## TiPtSi4 (R-3m)
PBEsol results
cell volume per atom: 15.7 Å3/atom

## NaVO2 (C2/m)
MACE-MPA-0 (machine-learned potential) results
cell volume per atom: 11.2 Å3/atom

## CuAlTe2 (P3m1), -0.5% biaxial strain in the (0001) plane
PET-MAD-S 1.6+D3(BJ) (machine-learned potential) results
cell volume per atom: 26.9 Å3/atom

## SnSi2O6 (C2)
rigid-ion Morse (force field) results
cell volume per atom: 14.8 Å3/atom

## Co2Pt3PdNi2 (Pmm2), -1% biaxial strain in the (100) plane
EAM (force field) results
cell volume per atom: 12.7 Å3/atom

## Ba6SiGeO10 (I-42m), -0.5% biaxial strain in the (110) plane
r2SCAN results
cell volume per atom: 16.9 Å3/atom

## InB3Sb4 (P-43m)
PBEsol results
cell volume per atom: 21.6 Å3/atom

## Ag3Cu3Bi2 (Pmm2)
AM05 results
cell volume per atom: 18.2 Å3/atom

## ThRu2Ge2 (I4/mmm)
r2SCAN results
cell volume per atom: 18.2 Å3/atom

## InGaAl2O6 (Cm)
SevenNet-0 (machine-learned potential) results
cell volume per atom: 11.0 Å3/atom

## Pd8In3Bi (P-6m2)
vdW-DF-C09 results
cell volume per atom: 17.0 Å3/atom

## CeScSi-type GdTiGe
PBEsol results
cell volume per atom: 20.7 Å3/atom
experiment: volume = 21.28 Å³/atom (diffraction)

## ordered ZnSe0.5Te0.5 (P-4m2)
PBEsol results
cell volume per atom: 25.0 Å3/atom

## ordered Ta0.5Nb0.5P (Imm2)
PW91 results
cell volume per atom: 16.0 Å3/atom

## SrGdBi3 (Pnna)
PBE+U results
cell volume per atom: 33.8 Å3/atom

## EuGa2Al2 (I4/mmm)
PBE results
cell volume per atom: 20.3 Å3/atom